Calculated properties

compound & symmetry & case & functional & remark & result & experimental value \\
\hline
Sn$_{2}$Au$_{3}$Ag$_{3}$ & P$\bar{6}$m2 & - & r2SCAN & - & formation energy 0.0 eV atom⁻¹ & - \\
NiIrCl6 & C2 & - & rev-vdW-DF2 & - & net magnetic moment μ 0.1 Bohr magnetons per atom & - \\
Sr2HfRuO6 & P4/mmm & -1.6% biaxial strain in the (100) plane & PBE & doubtful & DOS near E$_{F}$ (about ±0.2 eV) 0.269 states/eV per atom; spin polarisation of the electronic states near the Fermi level -41.38 %; largest atomic spin magnetic moment 1.351 μ_B; energy difference ΔE with respect to the unstrained lattice 7.262 meV per atom & - \\
Ba6GeN2Te & P-6m2 & +0.5% biaxial strain in the (0001) plane & HSE06@PBE & doubtful: the k-points may have missed a band edge, or a crossing of bands & computed bandgap 0.7 eV & - \\
Pb2ZrTiO6 & P4mm & +2.4% biaxial strain in the (001) plane, other dimensions held & r2SCAN & - & average distance from each atom to its closest neighbor 2.087 Å; shortest O–neighbor distance in the first coordination shell 1.769 Å; largest O–ligand distance in the first coordination shell 2.239 Å & - \\
AlInSe$_{3}$ & R32 & - & SevenNet-l3i5 (machine-learned potential) & without LO-TO splitting & maximum zone-center phonon frequency (no LO-TO splitting) 259 cm-1 & - \\
Ge5Si & P3m1 & - & GFN1-xTB (tight binding) & - & average volume per atom 24 Å³/atom & - \\
Li$_{2}$N$_{2}$S$_{3}$O$_{3}$ & C2 & uniaxial strain ∥ [100]: +2% & r2SCAN & - & energy difference ΔE with respect to the unstrained lattice 0.697 meV per atom; σ (uniaxial, tension positive) 0.740 GPa & - \\
CsCl-type TlBr & Pm-3m & - & LDA & - & average volume per atom 28 Å³/atom & volume = 31.52 Å³/atom (diffraction) \\
WSnSe4 & P3m1 & - & rVV10 & - & DOS near E$_{F}$ (about ±0.2 eV) 0.335 states/eV per atom & - \\
Ti$_{2}$PbBaO$_{6}$ & I4mm & (110) in-plane biaxial strain of +2% & SevenNet-0 (machine-learned potential) & - & energy difference ΔE with respect to the unstrained lattice 3.227 meV per atom; average of the two in-plane principal stresses (tension taken as positive) 1.724 GPa & - \\
3C-SiC & F-43m & - & PBE & - & average volume per atom 11 Å³/atom & volume = 10.35 Å³/atom (diffraction) \\
BaCaTi2O6 & P4/mmm, No. 123 & - & PBE & - & effective mass of electrons 0.59 m₀ & - \\
YSc$_{4}$N$_{5}$ & R$\bar{3}$m & - & MACE-MPA-0 (machine-learned potential) & - & formation energy -1.9 eV atom⁻¹ & - \\
TiZrSr$_{2}$O$_{6}$ & I4/m & - & r2SCAN & doubtful: it includes the strain energy of another functional's geometry & total-energy difference E − E_P4/mmm -35.44 meV per atom & - \\
HfVO4 & P4/mmm & - & CHGNet 0.3.0 (machine-learned potential) & - & average volume per atom 10 Å³/atom & - \\